First-principles data

Formula; System; experiment; Functional; Calculated smallest direct gap [eV]
beta-quartz SiO₂; under 6 GPa pressure; SiO2 (P42/mnm) at ambient pressure: optical gap 8.75 eV (single crystal, 290 K, optical absorption threshold); DFT-PBE; 5.796